Computed values

Cu2GeS3 (Imm2), +1.5% biaxial strain in the (100) plane / PET-OMAD-S (machine-learned potential) / V/N: 18 A^3/atom
alpha-ZrSi (Pnma) / DFT (r2SCAN) / V/N: 18 A^3/atom; vs experiment: volume 17.41 Å³/atom (diffraction)
LiSeAsS (Cm), -0.5% biaxial strain in the (100) plane / PET-OMat-S (machine-learned potential) / V/N: 21 A^3/atom
21H-SiC (P3m1), ε_biax = +1% in the (0001) plane / SevenNet-0 (machine-learned potential) / V/N: 11 A^3/atom; vs experiment: unstrained SiC (R3m): volume 10.33 Å³/atom (diffraction)
C7H5N (Pc) / HSE06+D3 / V/N: 11 A^3/atom; vs experiment: volume 10.72 Å³/atom (135 K, diffraction)
IrSn2 (Fm-3m) / DFT (PBEsol) / V/N: 21 A^3/atom; vs experiment: volume 21.22 Å³/atom (diffraction)
CoFe2Ni5 (Cmmm) / DFT (PBEsol) / V/N: 11 A^3/atom
V2SnO6 (P-31m), spins ferromagnetic / DFT (PBEsol) / V/N: 10 A^3/atom
BaScO6I (P312) / DFT (PBEsol) / V/N: 16 A^3/atom
NiSc (Pm3̄m) / DFT (r2SCAN) / V/N: 16 A^3/atom; vs experiment: volume 15.94 Å³/atom (diffraction)
Cd4S2SeTe (P-4m2) / PET-OMAD-S (machine-learned potential) / V/N: 28 A^3/atom
Mg₂Ir₂Ga₃ (C2/m), ε_biax = +1.2% in the (001) plane / DFT (PBEsol) / V/N: 17 A^3/atom
TiFe₃Al₂ (P4/mmm), ε_biax = -3.6% in the (001) plane / DFT (PBEsol) / V/N: 11 A^3/atom
Re₂GaC (P6₃/mmc) / PET-OMAD-S (machine-learned potential) / V/N: 12 A^3/atom
Ta2Sn2S7Se (P3m1) / rVV10 / V/N: 22 A^3/atom
W₃Co₂Al₃ (P6̄2m), ε_biax = -1.2% in the (112̄0) plane / DFT (r2SCAN) / V/N: 14 A^3/atom